Computed values

PdCuSn [P-62m] was studied in r²SCAN, where its formation enthalpy equals -0.13 eV atom⁻¹. CsLi3Hg2S4 [I-4m2] was studied in r²SCAN, where its formation enthalpy equals -1.00 eV atom⁻¹. Within rev-vdW-DF2, LiOH [P4/nmm] is found to have a formation enthalpy of -1.62 eV atom⁻¹. In experiments on LiOH (P4/nmm), the formation enthalpy is -487.4 kJ/mol (powder, 298.15 K, solution calorimetry in water). ZrPtSn [P63mc] was studied in PBE, where its formation enthalpy equals -0.87 eV atom⁻¹. Within r2SCAN+rVV10, AlSbF6 [R-3] is found to have a formation enthalpy of -3.10 eV atom⁻¹. SbO2F [P21/c] was studied in PBEsol, where its formation enthalpy equals -1.59 eV atom⁻¹. Within r2SCAN+U, FeAs3O6 [R3c] is found to have a formation enthalpy of -1.29 eV atom⁻¹. Within r2SCAN+U+rVV10, Ca4VO5 [R-3m] is found to have a formation enthalpy of -3.06 eV atom⁻¹. Within r²SCAN, Pt2B [Imm2] (no spin) is found to have a formation enthalpy of -0.25 eV atom⁻¹. Within r2SCAN+rVV10, CaIn2S4 [R-3m] is found to have a formation enthalpy of -1.21 eV atom⁻¹. orthorhombic LuCrO3 was studied in r²SCAN, where its formation enthalpy equals -3.18 eV atom⁻¹. PdIF [Pc] was studied in r2SCAN+rVV10, where its formation enthalpy equals -0.78 eV atom⁻¹. Lu2TeO6 [P42/mnm] was studied in PBE, where its formation enthalpy equals -2.43 eV atom⁻¹. Within rev-vdW-DF2, C15 NaPt2 is found to have a formation enthalpy of -0.34 eV atom⁻¹. TiPtSi [Pnma] was studied in PBE, where its formation enthalpy equals -1.01 eV atom⁻¹. Within PBE, Sc5MnSi2 [Cmcm] is found to have a formation enthalpy of -0.44 eV atom⁻¹. Cr2Be3Si [P63/mmc] was studied in r²SCAN, where its formation enthalpy equals -0.20 eV atom⁻¹. Ca2Pt [Pnma] was studied in r²SCAN, where its formation enthalpy equals -0.81 eV atom⁻¹. Within r²SCAN, Cu8(AsPO7)(P2O7)3 [P1] is found to have a formation enthalpy of -1.72 eV atom⁻¹. L21 Fe2CrSi was studied in PBE, where its formation enthalpy equals -0.26 eV atom⁻¹. Be(CN)2 [P-43m] was studied in PBE, where its formation enthalpy equals -0.08 eV atom⁻¹. Within HSE06, EuO [Fm-3m] is found to have a formation enthalpy of -2.74 eV atom⁻¹. When EuO (Fm-3m) is measured, the formation enthalpy is -141.3 kcal/mol (oxygen bomb calorimetry). TaNbS [P4/nmm] was studied in optB86b-vdW, where its formation enthalpy equals -0.72 eV atom⁻¹. Within r²SCAN, orthorhombic SrPbO3 [Pnma] is found to have a formation enthalpy of -1.93 eV atom⁻¹. In the lab, it shows a formation enthalpy of -949.4 kJ/mol (powder, 298.15 K, isoperibol solution calorimetry in 6M HCl). KFeNiAs2 [I-4m2] was studied in r²SCAN, where its formation enthalpy equals -0.42 eV atom⁻¹. La3AgNiO6 [R-3c] was studied in r²SCAN, where its formation enthalpy equals -2.72 eV atom⁻¹. Within r²SCAN, Li2Mn2OS2 [Cmce] is found to have a formation enthalpy of -1.44 eV atom⁻¹. Within r2SCAN+rVV10, rhombohedral BaBiO3 [R-3] is found to have a formation enthalpy of -2.07 eV atom⁻¹. tetragonal LiMn2O4 was studied in r²SCAN, where its formation enthalpy equals -2.13 eV atom⁻¹. As measured, LiMn2O4 (Fd-3m) has a formation enthalpy of -1381 kJ/mol (298 K). Within r²SCAN, Cs2AgP7 [P1] is found to have a formation enthalpy of -0.33 eV atom⁻¹. ordered Na0.2Li0.8F [R-3m] was studied in HSE06, where its formation enthalpy equals -2.98 eV atom⁻¹. Within PBE, LuMo2Si2 [I4/mmm] is found to have a formation enthalpy of -0.45 eV atom⁻¹.